Calculated properties

With PBE, we obtain for orthorhombic ordered Hf₀.₅Zr₀.₂₅Ti₀.₂₅O₂ (C222) ((001) biaxial strain, ε∥ = +1.5%, ε⊥ = 0) an effective mass of electrons of 0.95 m₀. Calculations on BaAl2HfO6 (P4/mmm) with PBE yield a hole eff. mass (directional harmonic avg.) of 2.063 m₀. Calculations on tetragonal CoAgAl (I4mm) (uniaxially strained by +0.8% along [001]) with r²SCAN yield a calculated band-gap energy of 0.0 eV. Calculations on Si4GeC3 (P-43m) with WC (remark: without LO-TO splitting) yield a top zone-centre optical mode of 663 cm⁻¹. With PW91, we obtain for orthorhombic ZrHf₂O₆ (C222) (remark: doubtful: it includes the strain energy of another functional's geometry) a formation energy per atom of -3.2 eV atom⁻¹. With LDA, we obtain for monoclinic ordered Cd₀.₇₅Zn₀.₂₅S (Pm) (in the Cd₃ZnSe₄ lattice) a calculated direct gap Eg,dir of 0.649 eV. With SevenNet-0 (machine-learned potential), we obtain for hcp Lu (at 6 gigapascals) an average volume per atom of 26 Å³/atom. When Lu (P63/mmc) at ambient pressure is measured, the volume is 29.50 Å³/atom (diffraction). With HSE06@PBE, we obtain for orthorhombic ordered Ge₀.₅Si₀.₅O₂ (Cmmm) ((100) biaxial strain, ε∥ = +1%, ε⊥ = 0) a calculated direct gap Eg,dir of 4.298 eV. Calculations on trigonal Al₆P₃As₂Sb (P3m1) with PET-OMAD-S (machine-learned potential) yield a G_Hill of 33.61 GPa, a Hill Young's modulus EH of 87.01 GPa, an elastic constant C11 of 116.3 GPa, an elastic constant C12 of 53.77 GPa, an elastic constant C13 of 37.93 GPa and an elastic constant C33 of 143.2 GPa. Calculations on HfTa (Cmmm) (on the lattice of TiTa) with PBEsol yield a calculated band-gap energy of 0.0 eV. With LDA, we obtain for tetragonal BaNi2As2 (I4/mmm) (+1.5% biaxial strain in the (001) plane) a density of states at the Fermi level of 0.719 states/eV per atom, an energy relative to the unstrained structure of 2.966 meV/atom and an average in-plane stress (tensile positive) of 1.567 GPa. Calculations on a two-dimensional crystal of WSSe (ε = +1.5% along the shortest lattice translation, zero transverse strain) with HSE06 yield a calculated band-gap energy of 2.2 eV.